LaPdSi (No. 187), under uniaxial strain of +2.4% in the [1-100] direction, other dimensions fixed
functional: DFT-HSE06
remark: without LO-TO splitting
highest Γ-point phonon frequency: 279 1/cm

MgO₈S₂Sr (No. 148)
functional: MACE-MPA-0 (machine-learned potential)
remark: without LO-TO splitting
highest Γ-point phonon frequency: 1110 1/cm

GaMn (No. 198)
functional: DFT-PBEsol
remark: without LO-TO splitting
highest Γ-point phonon frequency: 297 1/cm

NaRhS₂ (No. 166)
functional: DFT-PBEsol
remark: without LO-TO splitting
highest Γ-point phonon frequency: 325 1/cm

S₃Sb₆Se₂Te₄ (No. 8), under 3 GPa
functional: rVV10
remark: without LO-TO splitting
highest Γ-point phonon frequency: 238 1/cm

Cs2AlF5 (P4/mmm)
functional: DFT-HSE06
remark: without LO-TO splitting
highest Γ-point phonon frequency: 622 1/cm

CdAlSbSe (R3m)
functional: DFT-r2SCAN
remark: without LO-TO splitting
highest Γ-point phonon frequency: 342 1/cm

GaN (gallium nitride), +3% (10-10) biaxial strain
functional: Tersoff (force field)
remark: without LO-TO splitting
highest Γ-point phonon frequency: 754 1/cm
measured: unstrained GaN (P63mc): highest zone-centre phonon 692 cm⁻¹ (300 K, inelastic x-ray scattering)

CoFe₂ (No. 139), under 12 GPa
functional: MEAM (force field)
remark: without LO-TO splitting
highest Γ-point phonon frequency: 315 1/cm

Al₂CO (aluminum monoxycarbide) (No. 166), +2% (11-20) biaxial strain
functional: DFT-PBEsol
remark: without LO-TO splitting
highest Γ-point phonon frequency: 726 1/cm

4H-germanium, +3.6% (11-20) biaxial strain
functional: DFT-PBEsol
remark: without LO-TO splitting
highest Γ-point phonon frequency: 265 1/cm
measured: unstrained Ge (diamond, Fd-3m): highest zone-centre phonon 300.6 cm⁻¹ (Raman)

Sr3CuAg2As3 (R32)
functional: PET-OMAD-S (machine-learned potential)
remark: without LO-TO splitting
highest Γ-point phonon frequency: 225 1/cm

AgAuNi₂ (No. 225)
functional: DFT-r2SCAN
remark: without LO-TO splitting
highest Γ-point phonon frequency: 211 1/cm

Ta4NbW5 (P4/mmm)
functional: DFT-r2SCAN
remark: without LO-TO splitting
highest Γ-point phonon frequency: 244 1/cm

Si₃Sn (No. 166), +1.5% (0001) biaxial strain
functional: DFT-r2SCAN
remark: without LO-TO splitting
highest Γ-point phonon frequency: 485 1/cm

1T-hafnium diselenide (No. 164), under +3% shear between [1-100] and [0001]
functional: optB86b-vdW
remark: without LO-TO splitting
highest Γ-point phonon frequency: 216 1/cm

CaNi2Si (Pmmn), on the lattice of BaNi2Si
functional: DFT-r2SCAN
remark: without LO-TO splitting
highest Γ-point phonon frequency: 367 1/cm

Au₂SiTe₄Zn (No. 82), in the Ag₂ZnSiTe₄ lattice
functional: PET-OMat-S (machine-learned potential)
remark: without LO-TO splitting
highest Γ-point phonon frequency: 296 1/cm

Ba₂HgIn (No. 225)
functional: DFT-HSE06
remark: without LO-TO splitting
highest Γ-point phonon frequency: 84 1/cm

Ba₃Ga₂O₆ (No. 139)
functional: DFT (LDA)
remark: without LO-TO splitting
highest Γ-point phonon frequency: 600 1/cm

Mo₂V₅ (No. 139)
functional: DFT-r2SCAN
remark: without LO-TO splitting
highest Γ-point phonon frequency: 291 1/cm

ZrNi2Si2 (I4/mmm), -0.75% biaxial strain in the (110) plane
functional: HSE12s
remark: without LO-TO splitting
highest Γ-point phonon frequency: 494 1/cm

KRb₃Te₂ (No. 115)
functional: PET-MAD-S 1.6 (machine-learned potential)
remark: without LO-TO splitting
highest Γ-point phonon frequency: 114 1/cm

CHf₂N₃Ta₂ (No. 65)
functional: DFT-PBEsol
remark: without LO-TO splitting
highest Γ-point phonon frequency: 681 1/cm